How well do first-principles methods describe C4H12AlLi (P21/c)?

### Volume
| source | value | notes |
|---|---|---|
| r²SCAN+rVV10 | 9.07 Å³/atom | calculated |
| experiment | 9.75 Å³/atom | 100 K, diffraction |